DFT results

Al₂Ga₄P₃N₃ (C222, No. 21)
functional: PET-OMAD-S+D3(BJ) (machine-learned potential)
cell volume per atom: 14.7 A^3/atom

CuAu-ordered GaAlN₂ (P-4m2, No. 115), germanium dopant on a nitrogen site (Ge(N)), 1 of 16 replaced
functional: PBE
lattice parameter a: 3.220 Å
c-axis lattice parameter: 4.559 Å
doped-site bond distance d_avg, averaged over the 4 nearest neighbours: 2.296 Å
change in average atomic volume: 5.544 %

WZrGe₂Si₂ (010) (Amm2, No. 38), 7.1-Å-thick slab
functional: PET-OMAD-S (machine-learned potential)
surface energy per unit area: 1.58 J m-2

ScIn3Al2N6 (P3m1), neutral In vacancy (site 2 of 3), 36-atom cell, from the pure elements
functional: PBEsol
E_form: 6.22 eV

SnPbAg (Fmmm, No. 69)
functional: r²SCAN
calculated Eg: 0.00 eV

BeLiAs (001) (P4/nmm, No. 129), 18.2-Å-thick slab
functional: PBE0@PBE
calculated smallest direct gap: 2.416 eV

LiInTe2 (P3m1), (11-20) surface, 6.8 Å film
functional: PET-OMat-S (machine-learned potential)
surface energy per unit area: 0.21 J m-2

Pt₂Si₃ (P6₃/mmc, No. 194)
functional: PBEsol
lattice parameter a: 3.904 Å
c-axis lattice parameter: 11.97 Å
theoretical density: 9.970 g/cc
mean nearest-neighbour distance: 2.455 Å
minimum interatomic distance: 2.412 Å
measured: Pt2Si3 (P63/mmc): a = 3.841, c = 11.924 Å (film, X-ray diffraction)

ZnCd₄Se₄S (Cm, No. 8)
functional: PBEsol
mean bond length at the S site for 4-fold coordination: 2.463 Å
mean bond length at the Se site for 4-fold coordination: 2.598 Å

silicon carbide (P6₃/mmc, No. 194), neutral antisite silicon on the carbon sublattice (Si(C)), 36 atoms per supercell
functional: PBE
density of states within about 0.4 eV of the Fermi energy: 0.121 states/eV per atom

vanadium pentoxide (Pnma, No. 62), nitrogen dopant on an oxygen site (N(O)) (site 2 of 4), 1 of 20 replaced
functional: PBE+U
net spin magnetisation per cell: 1 Bohr magnetons
largest on-site spin moment: 0.322 Bohr magnetons

chalcopyrite-type zinc tin phosphide (110), 4.0-Å-thick slab
functional: GLLB-SC
calculated Eg: 2.11 eV
measured: ZnSnP2 (chalcopyrite, I-42d): band gap = 1.45 eV (300 K, direct, undoped)